First-principles data

Calculations on zinc silicate phase IV with r2SCAN meta-GGA yield a bulk modulus B_0 of 121 GPa.

With r2SCAN meta-GGA, we obtain for Ti5Co6Cu [Immm, No. 71] a bulk modulus B_0 of 165 GPa.

Calculations on Cr2TeO6 [P42/mnm] with r2SCAN meta-GGA yield a bulk modulus B_0 of 223 GPa.

Calculations on Y2CuGe3 [Fmmm, No. 69] with r2SCAN meta-GGA yield a bulk modulus B_0 of 93 GPa.

Calculations on V2Sb [I4/mmm, No. 139] with r2SCAN meta-GGA yield a bulk modulus B_0 of 89 GPa.

Calculations on LiEu2Hg [P4/mmm] with r2SCAN+rVV10 yield a bulk modulus B_0 of 25 GPa.

Calculations on RbScSnO4 [Pm, No. 6] with r2SCAN meta-GGA yield a bulk modulus B_0 of 72 GPa.

Calculations on CuNb4Te2Se6 [C2/m] with r2SCAN meta-GGA yield a bulk modulus B_0 of 34 GPa.

With r2SCAN meta-GGA, we obtain for SrZnGe [P63/mmc, No. 194] a bulk modulus B_0 of 51 GPa.

Calculations on Bi2SbTe3 [P-3m1, No. 164] with r2SCAN+D4 yield a bulk modulus B_0 of 29 GPa.

Calculations on MnFe7(AsO4)8 [Pm, No. 6] with r2SCAN+U yield a bulk modulus B_0 of 60 GPa.

Calculations on beta-magnesium antimonide with r2SCAN+rVV10 yield a bulk modulus B_0 of 43 GPa. As measured, Mg3Sb2 (trigonal CaAl2Si2-type, P-3m1) has a bulk modulus of 38 GPa (300 K, equation of state fit to powder XRD).